Simulation summary

DFT-r2SCAN predicts that ZnThPN (R-3m) has a mean atomic volume of 18.2 Å^3/atom.
r2SCAN+rVV10 gives the copper gallium tin selenide CuGaSnSe4 (I-4) a mean atomic volume of 24.6 Å^3/atom.
DFT-r2SCAN gives the thallium aluminum oxide TlAlO2 (R32) a mean atomic volume of 14.8 Å^3/atom. Experiment gives TlAlO2 (R-3m) a volume of 14.90 Å³/atom (diffraction).
DFT-r2SCAN gives TaYON2 (Ama2) a mean atomic volume of 12.1 Å^3/atom.
DFT-r2SCAN predicts that the yttrium palladium germanide YPd2Ge2 (I4/mmm) has a mean atomic volume of 18.3 Å^3/atom.
DFT-PBE predicts that the calcium cobalt silicide CaCo2Si2 (I4/mmm) has a mean atomic volume of 15.0 Å^3/atom.
DFT-r2SCAN predicts that the calcium dysprosium silicide CaDySi2 (Pmmn) has a mean atomic volume of 22.4 Å^3/atom.
DFT-r2SCAN gives ScNbO4 (P21/c) (no spin) a mean atomic volume of 11.9 Å^3/atom.
DFT-r2SCAN gives Pt2O3F2 (C2/c) a mean atomic volume of 11.0 Å^3/atom.
DFT-r2SCAN gives Mg2Rh2PdSn4 intermetallic (P3m1) a mean atomic volume of 20.8 Å^3/atom.
DFT-r2SCAN gives Os3IrB4 (P-6m2) a mean atomic volume of 10.4 Å^3/atom.
DFT-r2SCAN predicts that the strontium zinc fluoride Sr4Zn3F14 (P-62m) has a mean atomic volume of 13.4 Å^3/atom. Measurements on Sr4Zn3F14 (Cm) find a volume of 13.49 Å³/atom (294 K, diffraction).
DFT-r2SCAN predicts that the zirconium aluminum carbide ZrAl2C2 (P63/mmc) has a mean atomic volume of 13.4 Å^3/atom.
DFT-r2SCAN gives Rh6Ir4Pt intermetallic (C2/m) a mean atomic volume of 14.0 Å^3/atom.
DFT-r2SCAN gives the sodium lutetium oxide NaLuO2 (R-3m) a mean atomic volume of 13.1 Å^3/atom.
r2SCAN+rVV10 gives the strontium tin fluoride SrSnF4 (P4/nmm) a mean atomic volume of 15.3 Å^3/atom.